DFT results

When a 2D sheet of CdGeBr4 (C2/m) (1 layer) is calculated with GLLB-SC, the theoretical smallest direct gap is 4.570 eV. When a (0 1 0)-oriented Hg2Zn3S2Te3 surface (Imm2) (4.2 Å film) is calculated with HSE, the theoretical smallest direct gap is 1.842 eV. We ran TM on a (1 1 0)-oriented MgAuBiTe3 surface (P21/m) (7.8 Å film) and found that its theoretical smallest direct gap is 1.253 eV. When a 2D sheet of PtSe2 (R-3m) (1 layer) is calculated with optB88-vdW, the theoretical smallest direct gap is 1.592 eV. When the (10-11) surface of ilmenite-type ZnTiO3 (R-3) (12.5 Å film) is calculated with HISS, the theoretical smallest direct gap is 5.486 eV. Experiment gives bulk ZnTiO3 (R-3) a band gap of 3.06 eV. We ran GGA-PBEsol on the (11-20) surface of LuScO3 (P63/mmc) (5.3 Å film) and found that its theoretical smallest direct gap is 2.541 eV. When MgZn2Te3 (C2221) is calculated with GGA-PBEsol, the theoretical smallest direct gap is 1.510 eV. When a (11-20)-oriented MgBe2Zn2S5 surface (R3m) (3.7 Å film) is calculated with N12-SX, the theoretical smallest direct gap is 4.500 eV. When the (11-20) surface of In3Al2PSb4 (R3m) (8.8 Å film) is calculated with HSE, the theoretical smallest direct gap is 1.613 eV. When Al5P2AsSb2 (Imm2) is calculated with HISS+SOC, the theoretical smallest direct gap is 1.556 eV and the directionally averaged hole effective mass (harmonic mean) is 0.330 m_e. When Cd5Se3Te2 (I-4m2) is calculated with rMS-RPBEl, the theoretical smallest direct gap is 0.727 eV. Measurements on CdSe0.6Te0.4 (hexagonal, P63mc) find a band gap of 1.55 eV (film, optical absorption). We ran HSEsol on the (010) surface of In2ZrTe3 (C2/m) (6.4 Å film) and found that its theoretical smallest direct gap is 0.744 eV. We ran HISS on a (1 0 0)-oriented gamma-TeO2 surface (P212121) (10.7 Å film) and found that its theoretical smallest direct gap is 4.621 eV. In experiments on bulk TeO2 (alpha-TeO2 (paratellurite), P41212), the smallest direct gap is 3.79 eV (powder, diffuse reflectance spectroscopy). We ran r²SCAN on a (11-20)-oriented MgHgI2 surface (R-3m) (8.2 Å film) (remark: doubtful: the cells may differ in a second way, such as a distortion that only some of them made, so their differences needn't come from the stated change) and found that its theoretical smallest direct gap is 2.734 eV. When a (1 0 0)-oriented Pb4S2SeTe surface (C2/m) (21.1 Å film) is calculated with GGA-PBEsol, the theoretical smallest direct gap is 0.589 eV. When a (0 1 0)-oriented Ga2Ti2O7 surface (P21/c) (14.7 Å film) is calculated with HSEsol, the theoretical smallest direct gap is 4.835 eV. When the (100) surface of RbCl2 (I4/mmm) (11.2 Å film) is calculated with DFT-LDA, the theoretical smallest direct gap is 2.017 eV. We ran SG4 on a (1 0 1)-oriented BeCu2I4 surface (I-42m) (21.0 Å film) and found that its theoretical smallest direct gap is 2.298 eV. When the (100) surface of In2Ga2S5Se (C2) (9.3 Å film) is calculated with HSE (remark: doubtful: the cells may differ in a second way, such as a distortion that only some of them made, so their differences needn't come from the stated change), the theoretical smallest direct gap is 2.628 eV. We ran HSE on a (11-20)-oriented InGa4AsSb4 surface (R3m) (6.5 Å film) and found that its theoretical smallest direct gap is 0.945 eV. We ran HSE on the (001) surface of Ba4GeBr4 (C2/m) (10.0 Å film) and found that its theoretical smallest direct gap is 1.084 eV. When the (10-10) surface of Pb5CdS6 (P-3m1) (3.6 Å film) is calculated with r²SCAN, the theoretical smallest direct gap is 1.403 eV. When a (1 0 0)-oriented Al2MoO6 surface (P42/mnm) (4.5 Å film) is calculated with GGA-PBEsol, the theoretical smallest direct gap is 1.799 eV. When a (11-20)-oriented CaAl2Si2-type BaMg2As2 surface (11.2 Å film) is calculated with DFT-LDA, the theoretical smallest direct gap is 1.104 eV. We ran GGA-PBEsol on a (0 0 1)-oriented CsAuTeSe2 surface (C2/c) (3.6 Å film) and found that its theoretical smallest direct gap is 1.878 eV. We ran vdW-DF3-opt1 on BiF3 (Pnma) and found that its theoretical smallest direct gap is 4.586 eV. We ran r²SCAN on a (11-20)-oriented MgCdSSe surface (P3m1) (10.4 Å film) and found that its theoretical smallest direct gap is 2.687 eV. We ran rMGGAC on HgHI (P1) and found that its theoretical smallest direct gap is 2.503 eV. When FrTl2Cl3 (I4/mmm) is calculated with HSE, the theoretical smallest direct gap is 4.138 eV and the directionally averaged hole effective mass (harmonic mean) is 0.812 m_e. We ran HSE on a (1 1 0)-oriented Ag2CdSiS2Se2 surface (Fmm2) (14.1 Å film) and found that its theoretical smallest direct gap is 1.540 eV. When Cu2HfS3 (C2/m) is calculated with GGA-PBEsol, the theoretical smallest direct gap is 0.552 eV. We ran r²SCAN on a (1 0 0)-oriented Rb2HgGeSe4 surface (I-4) (15.5 Å film) and found that its theoretical smallest direct gap is 1.679 eV.